Calculations on trifluorosulfonium tetrafluoroborate ((SF3)(BF4)) in R3m with a learned potential, harmonic, on a structure that the potential relaxed and DFT didn't yield a wavenumber of the lowest-lying q = 0 optical phonon computed with an ML potential (negative for an unstable mode) of 18 cm-1, a ML-potential frequency of the top Gamma-point phonon excluding the LO shift of 1146 cm-1, a lowest cell-doubling zone-boundary phonon frequency (MLIP, imaginary modes shown as negative) of 22 cm-1, a MLIP minimum phonon frequency ω_min (negative if imaginary, otherwise 0) of 0 cm-1, a maximum phonon frequency (machine-learning potential) of 1208 cm-1 and a mean phonon frequency ⟨ω⟩ (MLIP) of 438 cm-1. With a learned potential, harmonic, on a structure that the potential relaxed and DFT didn't, we obtain for Bi3Fe2GaO9 in Cc a wavenumber of the lowest-lying q = 0 optical phonon computed with an ML potential (negative for an unstable mode) of 55 cm-1, a ML-potential frequency of the top Gamma-point phonon excluding the LO shift of 703 cm-1, a lowest cell-doubling zone-boundary phonon frequency (MLIP, imaginary modes shown as negative) of 38 cm-1, a MLIP minimum phonon frequency ω_min (negative if imaginary, otherwise 0) of 0 cm-1, a maximum phonon frequency (machine-learning potential) of 703 cm-1 and a mean phonon frequency ⟨ω⟩ (MLIP) of 307 cm-1. With a learned potential, harmonic, on a structure that the potential relaxed and DFT didn't, we obtain for Ni3InGe2 in P6/mmm (element: In) a wavenumber of the lowest-lying q = 0 optical phonon computed with an ML potential (negative for an unstable mode) of 69 cm-1, a ML-potential frequency of the top Gamma-point phonon excluding the LO shift of 300 cm-1, a lowest cell-doubling zone-boundary phonon frequency (MLIP, imaginary modes shown as negative) of 60 cm-1, a MLIP minimum phonon frequency ω_min (negative if imaginary, otherwise 0) of 0 cm-1, a maximum phonon frequency (machine-learning potential) of 330 cm-1 and a mean phonon frequency ⟨ω⟩ (MLIP) of 174 cm-1. Calculations on Na2MgMnF6 in P21/m with a learned potential, harmonic, on a structure that the potential relaxed and DFT didn't yield a wavenumber of the lowest-lying q = 0 optical phonon computed with an ML potential (negative for an unstable mode) of 66 cm-1, a ML-potential frequency of the top Gamma-point phonon excluding the LO shift of 499 cm-1, a lowest cell-doubling zone-boundary phonon frequency (MLIP, imaginary modes shown as negative) of 55 cm-1, a MLIP minimum phonon frequency ω_min (negative if imaginary, otherwise 0) of 0 cm-1, a maximum phonon frequency (machine-learning potential) of 548 cm-1 and a mean phonon frequency ⟨ω⟩ (MLIP) of 257 cm-1. With a learned potential, harmonic, on a structure that the potential relaxed and DFT didn't, we obtain for TiSnF6 in P1 a wavenumber of the lowest-lying q = 0 optical phonon computed with an ML potential (negative for an unstable mode) of 28 cm-1, a ML-potential frequency of the top Gamma-point phonon excluding the LO shift of 722 cm-1, a lowest cell-doubling zone-boundary phonon frequency (MLIP, imaginary modes shown as negative) of 19 cm-1, a maximum phonon frequency (machine-learning potential) of 750 cm-1, a mean phonon frequency ⟨ω⟩ (MLIP) of 273 cm-1 and an upper-to-lower edge frequency ratio of the lowest phonon band gap (machine-learning potential, 1 if no gap) of 1.07. With a learned potential, harmonic, on a structure that the potential relaxed and DFT didn't, we obtain for Al8Ti3N12 in P31m a wavenumber of the lowest-lying q = 0 optical phonon computed with an ML potential (negative for an unstable mode) of 75 cm-1, a ML-potential frequency of the top Gamma-point phonon excluding the LO shift of 863 cm-1, a lowest cell-doubling zone-boundary phonon frequency (MLIP, imaginary modes shown as negative) of 21 cm-1, a MLIP minimum phonon frequency ω_min (negative if imaginary, otherwise 0) of -80 cm-1 and a maximum phonon frequency (machine-learning potential) of 928 cm-1. With a learned potential, harmonic, on a structure that the potential relaxed and DFT didn't, we obtain for NaSr4B10O18Cl3 in P42nm a wavenumber of the lowest-lying q = 0 optical phonon computed with an ML potential (negative for an unstable mode) of -33 cm-1, a ML-potential frequency of the top Gamma-point phonon excluding the LO shift of 1507 cm-1, a lowest cell-doubling zone-boundary phonon frequency (MLIP, imaginary modes shown as negative) of -29 cm-1, a MLIP minimum phonon frequency ω_min (negative if imaginary, otherwise 0) of -33 cm-1 and a maximum phonon frequency (machine-learning potential) of 1511 cm-1. With a learned potential, harmonic, on a structure that the potential relaxed and DFT didn't, we obtain for BNSO3F4 in P-1 a wavenumber of the lowest-lying q = 0 optical phonon computed with an ML potential (negative for an unstable mode) of 24 cm-1, a ML-potential frequency of the top Gamma-point phonon excluding the LO shift of 2400 cm-1, a lowest cell-doubling zone-boundary phonon frequency (MLIP, imaginary modes shown as negative) of 7 cm-1, a MLIP minimum phonon frequency ω_min (negative if imaginary, otherwise 0) of 0 cm-1, a maximum phonon frequency (machine-learning potential) of 2402 cm-1 and a mean phonon frequency ⟨ω⟩ (MLIP) of 458 cm-1. Calculations on Mg2GaBO5 in Imma with a learned potential, harmonic, on a structure that the potential relaxed and DFT didn't yield a wavenumber of the lowest-lying q = 0 optical phonon computed with an ML potential (negative for an unstable mode) of -187 cm-1, a ML-potential frequency of the top Gamma-point phonon excluding the LO shift of 1316 cm-1, a lowest cell-doubling zone-boundary phonon frequency (MLIP, imaginary modes shown as negative) of -179 cm-1, a MLIP minimum phonon frequency ω_min (negative if imaginary, otherwise 0) of -187 cm-1 and a maximum phonon frequency (machine-learning potential) of 1389 cm-1. Calculations on metallic silver (Ag) in Cmcm with a learned potential, harmonic, on a structure that the potential relaxed and DFT didn't yield a wavenumber of the lowest-lying q = 0 optical phonon computed with an ML potential (negative for an unstable mode) of 20 cm-1, a ML-potential frequency of the top Gamma-point phonon excluding the LO shift of 196 cm-1, a lowest cell-doubling zone-boundary phonon frequency (MLIP, imaginary modes shown as negative) of 14 cm-1, a MLIP minimum phonon frequency ω_min (negative if imaginary, otherwise 0) of 0 cm-1, a maximum phonon frequency (machine-learning potential) of 196 cm-1 and a mean phonon frequency ⟨ω⟩ (MLIP) of 113 cm-1. With a learned potential, harmonic, on a structure that the potential relaxed and DFT didn't, we obtain for Na6Mg12ScAlP12O48 in R-3 (element: Mg) a wavenumber of the lowest-lying q = 0 optical phonon computed with an ML potential (negative for an unstable mode) of 88 cm-1, a ML-potential frequency of the top Gamma-point phonon excluding the LO shift of 1169 cm-1, a lowest cell-doubling zone-boundary phonon frequency (MLIP, imaginary modes shown as negative) of 83 cm-1, a MLIP minimum phonon frequency ω_min (negative if imaginary, otherwise 0) of 0 cm-1, a maximum phonon frequency (machine-learning potential) of 1189 cm-1 and a mean phonon frequency ⟨ω⟩ (MLIP) of 490 cm-1. Calculations on NaPbMgInSe4 in Imma with a learned potential, harmonic, on a structure that the potential relaxed and DFT didn't yield a wavenumber of the lowest-lying q = 0 optical phonon computed with an ML potential (negative for an unstable mode) of 29 cm-1, a ML-potential frequency of the top Gamma-point phonon excluding the LO shift of 240 cm-1, a lowest cell-doubling zone-boundary phonon frequency (MLIP, imaginary modes shown as negative) of 33 cm-1, a MLIP minimum phonon frequency ω_min (negative if imaginary, otherwise 0) of 0 cm-1, a maximum phonon frequency (machine-learning potential) of 262 cm-1 and a mean phonon frequency ⟨ω⟩ (MLIP) of 127 cm-1. Calculations on chromium orthoniobate (CrNbO4) in Pnc2 with a learned potential, harmonic, on a structure that the potential relaxed and DFT didn't yield a wavenumber of the lowest-lying q = 0 optical phonon computed with an ML potential (negative for an unstable mode) of 154 cm-1, a ML-potential frequency of the top Gamma-point phonon excluding the LO shift of 879 cm-1, a lowest cell-doubling zone-boundary phonon frequency (MLIP, imaginary modes shown as negative) of 98 cm-1, a MLIP minimum phonon frequency ω_min (negative if imaginary, otherwise 0) of 0 cm-1, a maximum phonon frequency (machine-learning potential) of 880 cm-1 and a mean phonon frequency ⟨ω⟩ (MLIP) of 409 cm-1. Calculations on V6CoGa in Pm-3 with a learned potential, harmonic, on a structure that the potential relaxed and DFT didn't yield a wavenumber of the lowest-lying q = 0 optical phonon computed with an ML potential (negative for an unstable mode) of 161 cm-1, a ML-potential frequency of the top Gamma-point phonon excluding the LO shift of 328 cm-1, a lowest cell-doubling zone-boundary phonon frequency (MLIP, imaginary modes shown as negative) of 98 cm-1, a MLIP minimum phonon frequency ω_min (negative if imaginary, otherwise 0) of 0 cm-1, a maximum phonon frequency (machine-learning potential) of 328 cm-1 and a mean phonon frequency ⟨ω⟩ (MLIP) of 210 cm-1. With a learned potential, harmonic, on a structure that the potential relaxed and DFT didn't, we obtain for BaCaMgIrO6 in F-43m a wavenumber of the lowest-lying q = 0 optical phonon computed with an ML potential (negative for an unstable mode) of -147 cm-1, a ML-potential frequency of the top Gamma-point phonon excluding the LO shift of 803 cm-1, a lowest cell-doubling zone-boundary phonon frequency (MLIP, imaginary modes shown as negative) of -128 cm-1, a MLIP minimum phonon frequency ω_min (negative if imaginary, otherwise 0) of -147 cm-1 and a maximum phonon frequency (machine-learning potential) of 803 cm-1. When SiO2 (rutile (stishovite), P42/mnm) is measured, the highest zone-centre phonon is 967 cm⁻¹ (Raman scattering). With a learned potential, harmonic, on a structure that the potential relaxed and DFT didn't, we obtain for silicon(IV) oxide (SiO2) in I41/a a wavenumber of the lowest-lying q = 0 optical phonon computed with an ML potential (negative for an unstable mode) of -16 cm-1, a ML-potential frequency of the top Gamma-point phonon excluding the LO shift of 1249 cm-1, a lowest cell-doubling zone-boundary phonon frequency (MLIP, imaginary modes shown as negative) of -38 cm-1, a MLIP minimum phonon frequency ω_min (negative if imaginary, otherwise 0) of -38 cm-1 and a maximum phonon frequency (machine-learning potential) of 1313 cm-1. Calculations on FeGaF5 in C2/m with a learned potential, harmonic, on a structure that the potential relaxed and DFT didn't yield a wavenumber of the lowest-lying q = 0 optical phonon computed with an ML potential (negative for an unstable mode) of 63 cm-1, a ML-potential frequency of the top Gamma-point phonon excluding the LO shift of 679 cm-1, a lowest cell-doubling zone-boundary phonon frequency (MLIP, imaginary modes shown as negative) of -55 cm-1, a MLIP minimum phonon frequency ω_min (negative if imaginary, otherwise 0) of -55 cm-1 and a maximum phonon frequency (machine-learning potential) of 728 cm-1. Calculations on Pb3SbF9 in P4/nmm with a learned potential, harmonic, on a structure that the potential relaxed and DFT didn't yield a wavenumber of the lowest-lying q = 0 optical phonon computed with an ML potential (negative for an unstable mode) of 29 cm-1, a ML-potential frequency of the top Gamma-point phonon excluding the LO shift of 521 cm-1, a lowest cell-doubling zone-boundary phonon frequency (MLIP, imaginary modes shown as negative) of 19 cm-1, a MLIP minimum phonon frequency ω_min (negative if imaginary, otherwise 0) of 0 cm-1, a maximum phonon frequency (machine-learning potential) of 539 cm-1 and a mean phonon frequency ⟨ω⟩ (MLIP) of 186 cm-1. Calculations on Na6Fe3P4O16 in P-1 with a learned potential, harmonic, on a structure that the potential relaxed and DFT didn't yield a wavenumber of the lowest-lying q = 0 optical phonon computed with an ML potential (negative for an unstable mode) of 63 cm-1, a ML-potential frequency of the top Gamma-point phonon excluding the LO shift of 1138 cm-1, a lowest cell-doubling zone-boundary phonon frequency (MLIP, imaginary modes shown as negative) of 27 cm-1, a MLIP minimum phonon frequency ω_min (negative if imaginary, otherwise 0) of 0 cm-1, a maximum phonon frequency (machine-learning potential) of 1155 cm-1 and a mean phonon frequency ⟨ω⟩ (MLIP) of 426 cm-1. With a learned potential, harmonic, on a structure that the potential relaxed and DFT didn't, we obtain for Be19CrO20 in P42/mmc a wavenumber of the lowest-lying q = 0 optical phonon computed with an ML potential (negative for an unstable mode) of 33 cm-1, a ML-potential frequency of the top Gamma-point phonon excluding the LO shift of 1161 cm-1, a lowest cell-doubling zone-boundary phonon frequency (MLIP, imaginary modes shown as negative) of -174 cm-1, a MLIP minimum phonon frequency ω_min (negative if imaginary, otherwise 0) of -174 cm-1 and a maximum phonon frequency (machine-learning potential) of 1161 cm-1. Calculations on LaCd11Zn in C2/m (element: La) with a learned potential, harmonic, on a structure that the potential relaxed and DFT didn't yield a wavenumber of the lowest-lying q = 0 optical phonon computed with an ML potential (negative for an unstable mode) of 33 cm-1, a ML-potential frequency of the top Gamma-point phonon excluding the LO shift of 190 cm-1, a lowest cell-doubling zone-boundary phonon frequency (MLIP, imaginary modes shown as negative) of 32 cm-1, a MLIP minimum phonon frequency ω_min (negative if imaginary, otherwise 0) of 0 cm-1, a maximum phonon frequency (machine-learning potential) of 204 cm-1 and a mean phonon frequency ⟨ω⟩ (MLIP) of 93 cm-1. With a learned potential, harmonic, on a structure that the potential relaxed and DFT didn't, we obtain for Sc2Mo3GeB2 in I-42m (element: Ge) a wavenumber of the lowest-lying q = 0 optical phonon computed with an ML potential (negative for an unstable mode) of 141 cm-1, a ML-potential frequency of the top Gamma-point phonon excluding the LO shift of 578 cm-1, a lowest cell-doubling zone-boundary phonon frequency (MLIP, imaginary modes shown as negative) of 100 cm-1, a MLIP minimum phonon frequency ω_min (negative if imaginary, otherwise 0) of 0 cm-1, a maximum phonon frequency (machine-learning potential) of 578 cm-1 and a mean phonon frequency ⟨ω⟩ (MLIP) of 299 cm-1. With a learned potential, harmonic, on a structure that the potential relaxed and DFT didn't, we obtain for Zr2Te in Pnma (element: Te) a wavenumber of the lowest-lying q = 0 optical phonon computed with an ML potential (negative for an unstable mode) of 42 cm-1, a ML-potential frequency of the top Gamma-point phonon excluding the LO shift of 236 cm-1, a lowest cell-doubling zone-boundary phonon frequency (MLIP, imaginary modes shown as negative) of 22 cm-1, a MLIP minimum phonon frequency ω_min (negative if imaginary, otherwise 0) of 0 cm-1, a maximum phonon frequency (machine-learning potential) of 242 cm-1 and a mean phonon frequency ⟨ω⟩ (MLIP) of 151 cm-1. Calculations on aluminum orthovanadate (AlVO4) in P3121 (element: V) with a learned potential, harmonic, on a structure that the potential relaxed and DFT didn't yield a wavenumber of the lowest-lying q = 0 optical phonon computed with an ML potential (negative for an unstable mode) of 33 cm-1, a ML-potential frequency of the top Gamma-point phonon excluding the LO shift of 1042 cm-1, a lowest cell-doubling zone-boundary phonon frequency (MLIP, imaginary modes shown as negative) of 29 cm-1, a MLIP minimum phonon frequency ω_min (negative if imaginary, otherwise 0) of 0 cm-1, a maximum phonon frequency (machine-learning potential) of 1054 cm-1 and a mean phonon frequency ⟨ω⟩ (MLIP) of 456 cm-1.